Benchmark for β-Ga2O3 (C2/m)

### Poisson's ratio
| source | value | notes |
|---|---|---|
| PBE+D3 | 0.309 | calculated |
| DFT (r2SCAN) | 0.31 | calculated |
| PBE0 | 0.309 | calculated |
| MS2 | 0.315 | calculated |
| PET-OMAD-S (machine-learned potential) | 0.307 | calculated |
| DFT-PBE | 0.308 | calculated |
| hybrid DFT (HSE06) | 0.308 | calculated |
| r2SCAN+rVV10 | 0.312 | calculated |
| DFT (LDA) | 0.315 | calculated |
| B3LYP | 0.307 | calculated |
| HSEsol | 0.311 | calculated |
| HSE06+D3 | 0.31 | calculated |
| DFT-PBEsol | 0.312 | calculated |
| revPBE+D3 | 0.308 | calculated |
| measured | 0.31 | single crystal, resonant ultrasound spectroscopy |
| measured | 0.295 | β, Voigt average from measured single-crystal stiffnesses |

### Density
| source | value | notes |
|---|---|---|
| r2SCAN0 | 6.05 g/cm³ | calculated |
| PBE0 | 5.92 g/cm³ | calculated |
| DFT (LDA) | 6.069 g/cm³ | calculated |
| r2SCAN+rVV10 | 5.98 g/cm³ | calculated |
| HSE06+D3 | 6.03 g/cm³ | calculated |
| hybrid DFT (HSE06) | 5.91 g/cm³ | calculated |
| r2SCANh | 5.98 g/cm³ | calculated |
| DFT-PBEsol | 5.885 g/cm³ | calculated |
| DFT-PBE | 5.676 g/cm³ | calculated |
| DFT (r2SCAN) | 5.93 g/cm³ | calculated |
| measured | 5.88 g/cm³ | beta |
| measured | 5.9 g/cm³ | β |
| measured | 5.95 g/cm³ | β |
| measured | 5.96 g/cm³ | β |

### Young's modulus
| source | value | notes |
|---|---|---|
| DFT-PBE | 180 GPa | calculated |
| vdW-DF-cx | 186 GPa | calculated |
| r2SCANh | 216 GPa | calculated |
| r2SCAN+D4 | 211 GPa | calculated |
| hybrid DFT (HSE06) | 208 GPa | calculated |
| DFT (LDA) | 204 GPa | calculated |
| PBE+D3 | 185 GPa | calculated |
| HSE06+D3 | 214 GPa | calculated |
| DFT-PBEsol | 190.7 GPa | calculated |
| DFT (r2SCAN) | 208 GPa | calculated |
| r2SCAN+D3 | 210 GPa | calculated |
| PBE0 | 209 GPa | calculated |
| SevenNet-0+D3(BJ) (machine-learned potential) | 169.9 GPa | calculated |
| revPBE | 172 GPa | calculated |
| measured | 209.3 GPa | single crystal, resonant ultrasound spectroscopy |
| measured | 228 GPa | β, Voigt average from measured single-crystal stiffnesses |
| measured | 261 GPa | β, single crystal, thin suspended crystal, nanomechanical resonator |